DFT results

compound; space group; system; method; remark; work function φ [eV]; experiment
(100)-oriented Hf3MnZr2 surface; Cmmm, no. 65; 4.9 Å film; PBEsol; -; 3.80; -
CaRuAsF; P4/nmm; (101) surface, 10.8 Å film; r2SCAN; -; 4.14; -
(010)-oriented CaGa2Ru surface; Pnma, no. 62; 10.2 Å film; HSE06; -; 3.89; -
(110)-oriented Al5Co4Pt surface; P4/mmm, no. 123; 4.0 Å film; HSE06; doubtful: the run may have ended in a false, metastable or unconverged electronic or spin state; 4.54; -
TaSe2; P-6m2; sheet, 4 layers; r²SCAN+D3(BJ); doubtful: the cells may differ in a second way, such as a distortion that only some of them made, so their differences needn't come from the stated change; 5.57; TaSe2 (P63/mmc): work function = 5.5 eV (film, 4 layers, in-situ ultraviolet photoemission)
(111)-oriented L12 Tl3Yb surface; -; 10.9 Å film; MVS; -; 3.69; -
(110)-oriented IrNi5Zn4 surface; P4/mmm, no. 123; 3.7 Å film; PBEsol; -; 4.81; -
(11-20)-oriented AgGeSc surface; P-6m2, no. 187; 8.6 Å film; PBEsol; -; 4.30; -
(100)-oriented Au3Bi2Sb surface; Cmcm, no. 63; 20.4 Å film; AM05; -; 4.09; -
HfVGa; P4/nmm; (100) surface, 3.7 Å film; r2SCAN; -; 3.89; -
EuOBr; P4/nmm; (100) surface, 9.9 Å film; PBEsol; -; 5.21; -
Ta5Rh; Cmmm; (010) surface, 6.8 Å film; HSE06; -; 4.86; -
(110)-oriented AlHf2Pt2Sb surface; I-42d, no. 122; 4.4 Å film; HISS+SOC; -; 4.27; -
(100)-oriented FeIrSi2Y surface; I-4m2, no. 119; 8.0 Å film; N12; -; 4.00; -
(0001)-oriented Al3Rh surface; P63/mmc, no. 194; 11.6 Å film; r²SCAN+rVV10; -; 4.03; -
PdZn8; I4/mmm; (110) surface, 11.5 Å film; HISS; -; 4.35; -
(110)-oriented Mo5Ta4 surface; I4/mmm, no. 139; 13.6 Å film; r²SCAN+SOC; -; 4.68; -
(110)-oriented PuRu surface; Pm-3m, no. 221; 9.4 Å film; mBEEF; doubtful; 3.07; -
(110)-oriented Cr3Si4 surface; I4/mmm, no. 139; 4.3 Å film; r²SCAN+SOC; -; 4.52; -
(0001)-oriented Co2Fe2Ge surface; R-3m, no. 166; 12.4 Å film; PBEsol; -; 4.22; -
(001)-oriented AgAu2Cu2Pd2 surface; C2/m, no. 12; 11.8 Å film; optB88-vdW; -; 5.13; -
(010)-oriented Ca2Cu2Sn surface; C2/c, no. 15; 5.6 Å film; HISS; -; 2.68; -
AuIn2Pd2; -; (100) film, about 11 Å thick (on the ordered crystal's own axes), with Cu for the outermost In; r2SCAN; -; 4.36; -
(001)-oriented N4Ti3V2 surface; C2/m, no. 12; 18.6 Å film; PBEsol; -; 3.81; -
CuLaRhY; -; (110) film, about 10 Å thick, with Sc for the outermost La; r2SCAN; -; 3.13; -
ScZnIn2; -; (001) film, about 7 Å thick ({0001} on the underlying hexagonal axes), with Ga for the outermost In; HISS+SOC; -; 3.82; -
Ca3Pd2Au; -; (110) film, about 7 Å thick, with Ag for the outermost Au; PBEsol; -; 3.19; -
TaWN2; P3m1; (11-20) surface, 7.5 Å film; PBEsol; -; 3.92; -
(101)-oriented Hf5Sb2Sn surface; I4/mcm, no. 140; 5.0 Å film; vdW-DF-C09; -; 4.13; -
(010)-oriented IrTe5 surface; C2/m, no. 12; 6.1 Å film; r²SCAN+SOC; -; 4.86; -
AsCoHfZr; -; (100) film, about 10 Å thick (on the ordered crystal's own axes), with Bi for the outermost As; HSE06; -; 4.05; -
Ti3TaSn2; P-3m1; (10-10) surface, 4.0 Å film; r²SCAN+SOC; -; 4.45; -